{"compound": "TiHf3O8", "space_group": "Amm2", "method": "DFT-r2SCAN", "remark": "doubtful: it includes the strain energy of another functional's geometry", "formation enthalpy [eV per atom]": -3.68}
{"compound": "AsGa2BN4", "space_group": "Pm", "method": "HSE06@PBE", "computed band gap Eg [eV]": 1.25}
{"compound": "zinc-blende SiGe", "space_group": "F-43m", "system": "+1.8% shear strain between [110] and [001]", "method": "DFT-PBE", "total energy per atom referenced to zero strain [meV atom⁻¹]": 1.492, "τ_shear [GPa]": 1.202}
{"compound": "layered hexagonal aluminum nitride", "system": "started as P63/mmc", "lab value": "AlN (F-43m): smallest direct gap 5.93 eV (film, spectroscopic ellipsometry)", "method": "revPBE", "computed minimum direct band gap [eV]": 3.332}
{"compound": "Ge2Sc2Te5", "space_group": "P3m1", "method": "DFT-PBE", "remark": "doubtful: it includes the strain energy of another functional's geometry", "relative energy vs. the P-3m1 ordering with 29% heteroatomic pairs [meV atom⁻¹]": -2.972}
{"compound": "Ga4SeTe5", "space_group": "Cm", "system": "at 4 GPa", "method": "rev-vdW-DF2", "electronic DOS in a window of about ±0.2 eV centered on the Fermi energy [states/eV per atom]": 0.287}
{"compound": "WHfEuKO6", "space_group": "F-43m", "method": "DFT-PBEsol", "D_calc [g/cm^3]": 8.356, "mean distance to the closest neighbouring atom [angstrom]": 2.137, "a-axis lattice constant [angstrom]": 8.022, "mean distance d_avg of the 12 nearest atoms from the K site [angstrom]": 2.837}
{"compound": "Ru4Pt", "space_group": "P-3m1", "method": "DFT-PBE", "computed band gap Eg [eV]": 0.00}
{"compound": "TlGa3In2Sb6", "space_group": "Pmm2", "method": "PET-OMat-S (machine-learned potential)", "formation enthalpy [eV per atom]": -0.07}
{"compound": "FeCu2GeTe4", "space_group": "I-42m", "system": "at 4 GPa", "method": "DFT-PBEsol", "a-axis lattice constant [angstrom]": 5.836, "unit-cell edge length c [angstrom]": 11.56, "D_calc [g/cm^3]": 6.462, "mean distance to the closest neighbouring atom [angstrom]": 2.502, "mean distance d_avg of the 4 nearest atoms from the Fe site [angstrom]": 2.483}
{"compound": "CrPtO2", "space_group": "C2/m", "system": "+3% uniaxial strain along [001]", "method": "r2SCAN+rVV10", "electronic DOS in a window of about ±0.4 eV centered on the Fermi energy [states/eV per atom]": 0.162, "maximum local spin moment [Bohr magnetons]": 2.803}
{"compound": "Mg2STe", "space_group": "P3m1", "system": "+2% biaxial strain in the (0001) plane, other dimensions held", "method": "SevenNet-0 (machine-learned potential)", "total energy per atom referenced to zero strain [meV atom⁻¹]": 6.764, "average of the two in-plane principal stresses (tension taken as positive) [GPa]": 1.794}
{"compound": "MoHfN2", "space_group": "P-6m2", "system": "+0.5% biaxial strain in the (11-20) plane", "method": "DFT-PBEsol", "V/N [Å^3/atom]": 10.6}
{"compound": "Ta2ZrHf3N6", "space_group": "C2", "system": "+2.4% uniaxial strain along [001]", "method": "DFT-PBE", "a-axis lattice constant [angstrom]": 9.299, "cell parameter along the b axis [angstrom]": 5.337, "unit-cell edge length c [angstrom]": 6.461, "D_calc [g/cm^3]": 12.89, "mean distance to the closest neighbouring atom [angstrom]": 2.227, "min. Hf–1NN distance [angstrom]": 2.225}
{"compound": "FeCr4Zr9", "space_group": "P63/mmc", "method": "DFT-PBE", "V/N [Å^3/atom]": 18.8}
{"compound": "Zn2AuPd4Ti", "space_group": "R-3m", "method": "DFT-PBE", "electronic DOS in a window of about ±0.2 eV centered on the Fermi energy [states/eV per atom]": 0.610}
{"compound": "NiCo3Ir2", "space_group": "C2/m", "system": "+2.4% uniaxial strain along [001]", "method": "SevenNet-0 (machine-learned potential)", "V/N [Å^3/atom]": 12.2}
{"compound": "LuCsS2O8", "space_group": "C2/m", "method": "PBE+D3(BJ)", "V/N [Å^3/atom]": 18.3}
{"compound": "Cu2TlSe2", "space_group": "I4/mmm", "system": "+1.5% uniaxial strain along [100]", "method": "PET-OMat-S (machine-learned potential)", "V/N [Å^3/atom]": 21.6}
{"compound": "GaIn3N4", "space_group": "Pm", "method": "revPBE", "remark": "doubtful: it includes the strain energy of another functional's geometry", "formation enthalpy [eV per atom]": 0.12}
{"compound": "Cu5AgCl6", "space_group": "P3m1", "system": "+1.5% uniaxial strain along [11-20]", "method": "PET-OMat-S+D3(BJ) (machine-learned potential)", "V/N [Å^3/atom]": 19.7}
{"compound": "Ta3Nb4N7", "space_group": "I4/mmm", "system": "I4/mmm order with 38% unlike pairs", "method": "DFT-PBE", "electronic DOS in a window of about ±0.4 eV centered on the Fermi energy [states/eV per atom]": 0.463, "relative energy vs. the I4/mmm ordering with 57% heteroatomic pairs [meV atom⁻¹]": 7.753}
{"compound": "In3PSb2", "space_group": "I-4m2", "method": "MACE-MPA-0 (machine-learned potential)", "bulk modulus B [GPa]": 47}
{"compound": "rutile VO2", "space_group": "P42/mnm", "system": "+2.4% biaxial strain in the (001) plane", "method": "revTPSS", "electronic DOS in a window of about ±0.2 eV centered on the Fermi energy [states/eV per atom]": 0.513, "electron spin polarization in an energy window around EF [%]": 99.24, "maximum local spin moment [Bohr magnetons]": 1.074}